First-principles data

Task: estimate the DFT-PBEsol result for BaHg₂In₆ [P4/mmm, No. 123].
Answer: theoretical density 8.35 g/cm³ and DOS at the Fermi level 0.53 per eV per atom

Q: What does r2SCAN+rVV10 give for natroaphthitalite (KNa₃(SO₄)₂) (remark: without LO-TO splitting)?
A: The highest-frequency Γ mode without LO–TO splitting is 1210 cm^-1.

Task: estimate the DFT-r2SCAN result for PuPt₄Ge₁₂ [Im3̄, No. 204].
Answer: computed electronic band gap 0.0 eV

Q: What does DFT-r2SCAN give for cubic perovskite BaTiO₃?
A: The maximum eigenvalue of the hole effective-mass tensor is 1.96 m₀, the splitting between the top two valence bands at the VBM is 0.00 eV, the smallest splitting between the lowest and next conduction bands near the conduction band minimum is 0.00 eV, the smallest energy separation to the next band among states near the valence band maximum is 0.00 eV, the magnitude of the exchange splitting of the conduction band edge is 0.00 eV and the magnitude of the exchange splitting of the valence band edge is 0.00 eV.

Task: estimate the DFT-r2SCAN result for BaTaNbO₆ [Pmc2₁, No. 26].
Answer: largest squared coupling factor of the longitudinal thickness mode 24.9 %, d_33,max 46.8 pC/N, maximum longitudinal piezoelectric stress coefficient 8.64 C m⁻², highest e31,f of a substrate-clamped film 4.47 C m⁻², largest g_33 over all crystal orientations 36.7 mV m/N and (e31,f²/ε)_max 40.0 GPa

Q: What does DFT-PBEsol give for ScRu2Si2 [Pbcm]?
A: The max. atomic moment is 0.34 Bohr magnetons, the magnetization is 0.00 T, the absolute spin polarisation at the Fermi level is 0.0 % and the E(lowest non-FM order) − E(FM) is -4 meV per magnetic atom.

Q: What does DFT-r2SCAN give for r-BN [R3m]?
A: The ion-clamped dielectric constant is 3.85.
When BN (F-43m) is measured, the electronic permittivity is 4.5.

Task: estimate the DFT-r2SCAN result for NaMgHfH₅ [P3m1, No. 156].
Answer: magnetic moment 0.0 μB/atom

Task: estimate the DFT-HSE06 result for Cd₄Al₆O₁₂Te [I4̄3m, No. 217].
Answer: computed electronic band gap 3.9 eV

Q: What does DFT-r2SCAN give for CaCO₃ [P1, No. 1]?
A: The theoretical density is 2.80 g/cm³ and the energy of cohesion is 6.06 eV atom⁻¹.
In the lab, CaCO3 (R-3c) shows a cohesive energy of 2850 kJ/mol (standard enthalpy of atomisation). In the lab, CaCO3 (hexagonal) shows a density of 2.71 g/cm³ (single crystal).

Task: estimate the DFT-HSE06 result for Sr₃SnTe₄ [Pm3̄m, No. 221].
Answer: computed electronic band gap 1.0 eV

Task: estimate the DFT-HSE06 result for CdInGaTe₄ [I4̄, No. 82].
Answer: computed electronic band gap 1.3 eV

Q: What does derived from HSE06 and from the Bethe-Salpeter equation (on r2SCAN's bands) give for RbNaHfO₃ [Cmcm, No. 63]?
A: The photon energy hν of the first singlet exciton (lowest direct HSE06 bandgap minus its binding energy) is 4.65 eV.

Q: What does DFT-HSE06 give for LuCuTe₂ [R3m, No. 160]?
A: The computed smallest valence-to-conduction band separation at the same k-point is 2.01 eV.

Q: What does Boltzmann equation in PET-MAD (on a structure that the potential relaxed and DFT didn't) give for BaGeB2O6 [R-3] (temperature: 300)?
A: The phonon mean free path at 50% cumulative lattice thermal conductivity at room temperature (BTE, machine-learning potential) is 22.0 nm.

Q: What does r2SCAN+rVV10 give for ZnC2 [P-6m2]?
A: The volume is 11 Å3/atom.